Simulation summary

crystal, space group, system, measured, functional, remark, result
Ge15 S2 Sb1 Se12 Te2, Cm, -, -, optB88-vdW, -, calculated widest gap in the density of states around EF 0.603 eV; calculated highest occupied to lowest unoccupied eigenvalue gap 0.000 eV
Cl6 Cs2 Ir1 Na1, P-3m1, "Se(Cl), 1 of 18 replaced", -, HSE06 hybrid DFT, -, calculated widest gap in the density of states around EF 1.635 eV; calculated highest occupied to lowest unoccupied eigenvalue gap 1.387 eV; total spin moment ms of the cell 1 μB; largest on-site spin moment 0.440 μB
Ba2ZnUO6, Fm-3m, -, -, DFT-LDA, -, calculated widest gap in the density of states around EF 1.704 eV; calculated highest occupied to lowest unoccupied eigenvalue gap 1.704 eV
Mn1 O8 Pt3, -, "neutral Vac(Pt) in a sheet, 36-atom host supercell", -, HSE06 hybrid DFT, "not the ground state; doubtful: the run may have ended in a false, metastable or unconverged electronic or spin state", calculated widest gap in the density of states around EF 0.810 eV; calculated highest occupied to lowest unoccupied eigenvalue gap 0.810 eV; total spin moment ms of the cell 7 μB
CaAl2O4, P21/m, "Rh substituting for Al (site 2 of 2), 1 in 8", -, DD-r2SCANH, -, calculated widest gap in the density of states around EF 6.770 eV; calculated highest occupied to lowest unoccupied eigenvalue gap 6.770 eV
ordered Si0.5Ge0.4Sn0.1, Cm, -, -, GW (G0W0@r2SCAN), -, calculated widest gap in the density of states around EF 0.732 eV; calculated highest occupied to lowest unoccupied eigenvalue gap 0.732 eV
Cl1 Gd1 O3 Se1, Pnma, "N(O) (2-fold site), 1 of 12 replaced", -, r2SCAN meta-GGA, -, calculated widest gap in the density of states around EF 2.498 eV; calculated highest occupied to lowest unoccupied eigenvalue gap 1.470 eV
ordered BeS0.5Se0.5, P-4m2, "As(S), 1 of 16 replaced", -, HSE06 hybrid DFT, -, calculated widest gap in the density of states around EF 2.052 eV; calculated highest occupied to lowest unoccupied eigenvalue gap 0.907 eV; total spin moment ms of the cell 1 μB; largest on-site spin moment 0.282 μB
MgZn2SeTe2, P3m1, -, -, M06, -, calculated widest gap in the density of states around EF 1.962 eV; calculated highest occupied to lowest unoccupied eigenvalue gap 1.962 eV
cubic BZO, Pm-3m, -, "band gap = 4.74 eV (cubic perovskite, UV-visible transmittance)", HSE06 hybrid DFT, -, calculated widest gap in the density of states around EF 4.703 eV; calculated highest occupied to lowest unoccupied eigenvalue gap 4.703 eV
TiS3 (titanium trisulfide), P2_1/m, -, optical gap = 1.0 eV (rounded literature value), DD-PBE0, -, calculated widest gap in the density of states around EF 0.827 eV; calculated highest occupied to lowest unoccupied eigenvalue gap 0.827 eV
Cd3 Hg1 Se2 Te2, Pm, -, -, HSE06 hybrid DFT, -, calculated widest gap in the density of states around EF 0.539 eV; calculated highest occupied to lowest unoccupied eigenvalue gap 0.539 eV